First-principles data

Crystal, Space group, System, observed, Method, Remark, Result
Ag2BiO3, Pc, -, volume 14.99 Å³/atom (diffraction), r²SCAN, -, volume 15.2 Å³/atom
pyrite-type PbO2, Pa-3, "Co substituting for Pb, 1 in 8", -, r²SCAN, doubtful, net spin moment of the cell 1.031 μB; largest spin moment on one atom 0.805 μB
ZrCuAl2, "P4/mmm, #123", "Zn substituting for Al, 1-in-16 replacement", -, DFT-LDA, doubtful: it includes the strain energy of another functional's geometry, substitution energy 0.55 eV
Ti5Si, "Cmmm, #65", "(100) surface plane, d_slab = 5.9 Å", -, r²SCAN, -, mean distance to the nearest neighbour 2.677 Å; distance between the film's outermost nuclei 3.905 Å; shortest distance between two atoms 2.637 Å
Cd2Zn2S3Se, Amm2, "neutral Se vacancy, 32-atom cell, from the pure elements", -, HSE, doubtful: it includes the strain energy of another functional's geometry, formation energy 2.67 eV
Ca2MgSbBi, "Cmc21, #36", "(010) surface plane, d_slab = 8.7 Å", -, N12-SX, -, theoretical smallest direct gap 0.902 eV
AgAlSTe, Cc, -, -, PET-OMat-S (machine-learned potential), -, volume 26.1 Å³/atom
TaWCo4, "P-3m1, #164", "(10-10) surface plane, d_slab = 12.1 Å", -, SevenNet-l3i5 (machine-learned potential), -, surface energy 2.38 J/m2
NaLiTe, "P4/nmm, #129", "(100) surface plane, d_slab = 6.7 Å", -, sX-LDA, -, theoretical smallest direct gap 2.039 eV
ordered Zr0.5Ti0.5MoC2, "C2/m, #12", -, -, BEEF-vdW, doubtful: it includes the strain energy of another functional's geometry, formation energy -0.45 eV/atom
Hf3Zr2TaN6, "P3m1, #156", "neutral Hf on the Zr site (site 2 of 2), 48-atom host supercell, chemical potentials taken from the elemental phases", -, SevenNet-l3i5 (machine-learned potential), -, formation energy -0.22 eV
epsilon-indium monoselenide, -, "2D form, 3 ML", "InSe (layered, R3m): electron affinity 4.45 eV (few layers)", rev-vdW-DF2, -, electron affinity 5.02 eV
LiCaGaN2, P21/c, "(010) surface, 6.9 Å film", -, PBEsol+D3, -, theoretical smallest direct gap 1.848 eV
CuSnSb2, "I-42d, #122", "neutral Sb vacancy, 32-atom supercell", -, GGA-PBEsol, -, largest shift of a host atom 1.040 Å
ordered W0.5Mo0.5S1.5Se0.5, "P-3m1, #164", "P substituting for Se, 1-in-6 replacement", -, SCAN+rVV10, doubtful: it includes the strain energy of another functional's geometry, substitution energy 1.33 eV
BaEuFe2O5, P4/mmm, "neutral O vacancy (site 2 of 2), 36-atom cell", -, HISS, not the ground state, net spin moment of the cell 58 μB; largest spin moment on one atom 5.951 μB
NiAgCu4Al2, R3m, -, -, SevenNet-0 (machine-learned potential), -, lowest optical phonon at the zone centre (negative if imaginary) 51.92 cm⁻¹
ordered In0.4Ga0.6As0.2Sb0.8, "R3m, #160", "(11-20) surface plane, d_slab = 8.8 Å", -, r²SCAN, -, electron affinity 3.87 eV
VPd, P4/nmm, "(100) surface, 9.2 Å film", -, PBEsol+SOC, -, "density of states within about 0.2 eV of the Fermi level 1.078 states/eV per atom; largest spin moment on one atom 1.576 μB; largest orbital moment on one atom, in size 0.009 μB"
ordered Ga0.75Al0.25P0.5Sb0.125As0.375, "Cm, #8", -, -, OFR2, doubtful: it includes the strain energy of another functional's geometry, energy of mixing from Ga3AlP2Sb2 and Ga3AlP2As2 in the Pm structure 11.45 meV/atom
SrHOBr, "C2/m, #12", "(010) surface plane, d_slab = 10.6 Å", -, HISS, -, ionization potential 7.33 eV
TaPd6Bi, "P4/mmm, #123", "neutral Pd vacancy (next to 8 Pd and 4 Ta), 32-atom supercell", -, HSE, -, density of states within about 0.4 eV of the Fermi level 0.445 states/eV per atom
Ba2MgH6, "P-3m1, #164", -, -, r²SCAN, -, onset of strong absorption (10 per μm) 4.159 eV; reflectance at 589 nm 14.04 %; refractive index at 589 nm 2.199; extinction coefficient at 589 nm 0.000; refractive index at 193 nm 1.939; extinction coefficient at 193 nm 1.480
TiNb3C2N2, "I4/mmm, #139", "Hf substituting for Nb (next to 2 C and 4 N), 1-in-12 replacement", -, r²SCAN, -, density of states within about 0.4 eV of the Fermi level 0.391 states/eV per atom